DFT results

r²SCAN gives stannic sulfide (SnS<sub>2</sub>) [Fd-3m] an average volume per atom of 24 Å3/atom.
PET-OMat-S (machine-learned potential) predicts that Sc2GaAl3N6 [C2/m] has an average volume per atom of 10 Å3/atom.
PET-MAD-S 1.6 (machine-learned potential) predicts that Al<sub>8</sub>C<sub>3</sub>Ge<sub>3</sub> [Cm] has an average volume per atom of 16 Å3/atom.
GGA-PBEsol predicts that Mg<sub>2</sub>Zn<sub>2</sub>S<sub>3</sub>Te [Amm2] has an average volume per atom of 23 Å3/atom.
MACE-MPA-0 (machine-learned potential) predicts that K<sub>2</sub>TaNbO<sub>6</sub> [R3m] has an average volume per atom of 13 Å3/atom.
PET-OMAD-S (machine-learned potential) gives hafnium zirconate (HfZrO<sub>4</sub>) [P2<sub>1</sub>] an average volume per atom of 11 Å3/atom.
GGA-PBEsol gives berlinite-type gallium(III) phosphate an average volume per atom of 13 Å3/atom. Experiment gives it a volume of 12.74 Å³/atom (293 K, diffraction).
r²SCAN gives Na<sub>6</sub>ZnSe<sub>2</sub>S<sub>2</sub> [Cmc2<sub>1</sub>] an average volume per atom of 23 Å3/atom.
r²SCAN+D4 gives strontium dihydride (SrH<sub>2</sub>) [Fm-3m] an average volume per atom of 17 Å3/atom. Measurements on SrH2 (Pnma) find a volume of 14.93 Å³/atom (293 K, diffraction).
GGA-PBEsol gives HfSnGe<sub>2</sub>O<sub>8</sub> [I-4m2] an average volume per atom of 12 Å3/atom.
GGA-PBEsol gives K<sub>2</sub>Cd<sub>2</sub>O<sub>3</sub> [P2<sub>1</sub>/c] an average volume per atom of 18 Å3/atom. In the lab, K2Cd2O3 (P21/c) shows a volume of 18.24 Å³/atom (diffraction).
PBE+D3(BJ) gives WMo<sub>3</sub>Se<sub>3</sub>S<sub>3</sub>Te<sub>2</sub> [Pm] an average volume per atom of 20 Å3/atom.
PET-OMat-S (machine-learned potential) gives PtNiGeSi [P2<sub>1</sub>/m] an average volume per atom of 15 Å3/atom.
PET-MAD-S 1.6 (machine-learned potential) predicts that Mg3CdO4 [Pm-3m] has an average volume per atom of 11 Å3/atom.
DFT-LDA predicts that Sr<sub>2</sub>ZrSnO<sub>6</sub> [Fm-3m] has an average volume per atom of 13 Å3/atom.
MACE-MPA-0 (machine-learned potential) gives zinc-blende InSb [F-43m] an average volume per atom of 36 Å3/atom. In experiments on it, the volume is 34.12 Å³/atom (diffraction).
GGA-PBE gives Ca<sub>2</sub>Au<sub>2</sub>Pb [P4/mbm] an average volume per atom of 26 Å3/atom. Experimentally, it has a volume of 24.72 Å³/atom (293 K, diffraction).
MACE-MPA-0 (machine-learned potential) predicts that Cs2TeSeO8 [I-4m2] (remark: doubtful: it relaxed to a cell whose proportions differ from the given one's by over 8%) has an average volume per atom of 25 Å3/atom.
PET-OMat-S (machine-learned potential) gives W3MoN4 [Pmn21] an average volume per atom of 10 Å3/atom.
EAM (force field) predicts that D022 zirconium trialuminide [I4/mmm] has an average volume per atom of 19 Å3/atom.
GGA-PBE gives GaAlN<sub>2</sub> [Pmn2<sub>1</sub>] an average volume per atom of 11 Å3/atom.
GGA-PBE predicts that NbMo<sub>2</sub> [Fmmm] has an average volume per atom of 16 Å3/atom.
EAM (force field) predicts that W<sub>3</sub>Mo<sub>2</sub> [I4/mmm] has an average volume per atom of 16 Å3/atom.
GGA-PBE gives lithium bismuthate (LiBiO<sub>3</sub>) [R-3] an average volume per atom of 13 Å3/atom.